Calculated properties

According to HSE06, CrCa3N4 in P-421c, #114 has a calculated band gap of 2.16 eV.
According to G0W0 with spin-orbit coupling, SnRbIBr2 in P4/mbm, #127 has a calculated band gap of 1.31 eV.
At the HSE06 level, InNa4Br5 in I4/m, #87 shows a calculated band gap of 3.23 eV.
At the HSE06 level, CdVO3Cl in Pnma shows a calculated band gap of 4.04 eV.
According to HSE06, LiAuF4 in C2/m has a calculated band gap of 4.23 eV.
According to HSE06, MgZn3O4 in P3m1 has a calculated band gap of 2.93 eV. When Mg0.25Zn0.75O (alloy, wurtzite, P63mc) is measured, the band gap is 3.8 eV (film, 300 K, optical absorption).
At the HSE06 level, Cs2SbO2(PO4) in Cmcm shows a calculated band gap of 4.39 eV.
According to HSE06, NaLiSO4 in I-4 has a calculated band gap of 7.74 eV.
At the r2SCAN+rVV10 level, Pt2Sr2I in P63/mmc, #194 shows a calculated band gap of 0.00 eV.
According to PBEsol, zirconium sulfate in P-3m1, #164 has a calculated band gap of 3.84 eV.
According to DD-r2SCANH with spin-orbit coupling, CeBaRb2O4 in C2/m, #12 has a calculated band gap of 5.12 eV.
According to r2SCAN, Pb2Hg2TmNa3 in P4/mmm, #123 (remark: 4f levels left out) has a calculated band gap of 0.00 eV.